## chalcopyrite magnesium silicon arsenide (No. 122), (001) plane strained biaxially by -3%
LDA results
calculated min. direct gap: 1.355 eV
lab value: unstrained MgSiAs2 (I-42d): band gap 1.83 eV

## MgY2Co2 (No. 71), under 1.5 GPa pressure
PET-OMat-S (machine-learned potential) results
remark: without LO-TO splitting
top zone-centre optical mode: 273 1/cm

## Co2NiPt3Cu6 (C2/m)
HSE06 results
magnetization M: 0.42 μ_B/atom

## GaAl5N3As3 (No. 156)
WC results
remark: doubtful: it includes the strain energy of another functional's geometry
formation energy: -0.48 eV atom⁻¹

## niobium(IV) telluride (NbTe2) (No. 194)
rVV10 results
softest optical mode frequency at q = 0 (negative if unstable): 17.35 1/cm

## BaLaRuO4 (No. 107)
r²SCAN results
crystal density: 7.192 g/cm^3
average distance from each atom to its closest neighbor: 2.170 angstrom
unit-cell edge length a: 3.988 angstrom
lattice parameter c: 12.82 angstrom
mean distance between the ruthenium site and the 5 closest atoms: 2.017 angstrom

## magnesium metagermanate (MgGeO3) (No. 11)
rVV10 results
calculated bandgap energy: 2.72 eV
lab value: MgGeO3 (Pbca): optical gap 5.68 eV (polycrystal, 295 K, diffuse reflectance)

## KLiSe6At2 (No. 146)
r²SCAN results
formation energy: -0.33 eV atom⁻¹

## NbRu2 (No. 71)
PET-OMat-S (machine-learned potential) results
remark: without LO-TO splitting
top zone-centre optical mode: 197 1/cm

## Al7GaP3As4Sb (No. 6)
LAK results
remark: doubtful: it includes the strain energy of another functional's geometry
excess enthalpy over a mechanical mixture of Pm Ga8P3As4Sb and Pm Al8P3As4Sb: 1.993 meV/atom

## Si5Ge3 (No. 1)
Tersoff (force field) results
atomic volume: 19.3 Å3/atom

## lanthanum orthotantalate (LaTaO4) (No. 36)
HSE06 results
calculated min. direct gap: 5.119 eV

## W2MoGeC4 (No. 156)
PBEsol results
remark: without LO-TO splitting
top zone-centre optical mode: 733 1/cm

## KLi2P (No. 160)
BLYP results
atomic volume: 25.0 Å3/atom

## BaSrAuO2I (No. 12)
r²SCAN results
ε∞ (isotropic average): 3.865
direction-averaged n(0): 1.966

## Sn2GeSi5 (Pmm2)
GFN1-xTB (tight binding) results
atomic volume: 24.4 Å3/atom